Computed values

Formula & Symmetry & System & Functional & Remark & Mean atomic volume [Å^3/atom] & measured \\
\hline
Au$_2$Sr & No. 227 & - & MS-PBEl & - & 22.8 & Au2Sr (Imma): volume 24.15 Å³/atom (diffraction) \\
Zr2ZnAl3 & R-3m & - & DFT-r2SCAN & - & 17.3 & - \\
Ba$_2$BrClH$_2$O$_2$ & No. 156 & - & SevenNet-0 (machine-learned potential) & - & 23.9 & - \\
CsF$_6$GeLi & No. 149 & under biaxial strain of -1.5% in the (0001) plane & HISS & - & 16.6 & - \\
D03 Fe$_3$Ga & - & - & DFT-HSE06 & - & 12.9 & Fe3Ga (Pm-3m): volume 12.67 Å³/atom (diffraction) \\
8H-SiC & P63mc & -0.5% biaxial strain in the (0001) plane & DFT-PBEsol & - & 10.3 & unstrained SiC (8-layer polytype, P63mc): volume 10.34 Å³/atom (diffraction) \\
Rb2CdF2Cl2 & I4/mmm & - & vdW-DF3-opt2 & - & 23.5 & - \\
Nb2RuCu & Cmmm & - & GAM & - & 15.7 & - \\
AgPt$_3$ & No. 187 & - & TM & - & 15.4 & AgPt3 (Pm-3m): volume 14.83 Å³/atom (diffraction) \\
Ga$_2$MnPt$_3$ & No. 164 & - & SevenNet-0 (machine-learned potential) & not the ground state & 15.3 & - \\
CoF$_6$Na & No. 148 & - & DFT-r2SCAN & doubtful: two programs disagree under PBEsol & 12.7 & - \\
MoPd$_4$ & No. 87 & under biaxial strain of +1% in the (001) plane & DFT-PBEsol & - & 14.6 & - \\
K$_6$O$_2$S & No. 162 & pressure: 6 GPa & DFT-PBEsol & - & 22.6 & - \\
HfInSSe & No. 160 & - & DFT-r2SCAN & - & 25.0 & - \\
Al2BP3 & P3m1 & +2% uniaxial strain along [0001] & WC & - & 17.7 & - \\
RbBiS2 & R3m & - & DFT-HSE06 & - & 28.9 & - \\
LaSF & P4/nmm & - & PBEsol+D3(BJ) & - & 18.0 & volume 19.09 Å³/atom (diffraction) \\
AlN$_6$Sc$_5$ & No. 10 & - & r2SCAN0 & - & 10.8 & - \\
Ag$_4$HfMg & No. 65 & - & SevenNet-l3i5 (machine-learned potential) & - & 18.7 & - \\
GePdZr$_2$ & No. 123 & - & N12 & - & 17.9 & - \\
AuSnY & No. 186 & - & DFT-PBEsol & - & 22.8 & volume 22.87 Å³/atom (diffraction) \\
ordered Cs$_{1.5}$Rb$_{0.5}$NaSb & No. 156 & - & DFT-PBEsol & - & 42.9 & - \\
CMo & No. 63 & - & DFT (LDA) & - & 10.5 & - \\
HfS$_2$Se$_2$Sn & No. 164 & under biaxial strain of -1% in the (0001) plane & rev-vdW-DF2 & - & 23.5 & - \\
YLa & P-3m1 & - & r2SCAN-L & - & 35.7 & - \\
AgPt$_5$ & No. 123 & - & DFT-r2SCAN & - & 15.6 & - \\
ClSbSe & No. 156 & - & r2SCAN+D3(BJ) & - & 28.0 & - \\
Ba$_2$H$_7$Re & No. 8 & under biaxial strain of -0.8% in the (001) plane & DFT-PBEsol & - & 13.8 & - \\
A-type Y2O3 & P-3m1 & - & BEEF-vdW & - & 13.9 & Y2O3 (Ia-3): volume 14.89 Å³/atom (diffraction) \\
H$_6$LiNa$_3$Rb$_2$ & No. 5 & - & DFT-PBEsol & - & 16.8 & - \\
scheelite-type PbWO4 & I41/a & - & DFT-HSE06 & - & 15.3 & volume 14.81 Å³/atom (290 K, diffraction) \\
BiO$_4$Ta & No. 8 & - & SevenNet-l3i5 (machine-learned potential) & - & 15.7 & BiO4Ta (Pnna): volume 13.72 Å³/atom (diffraction) \\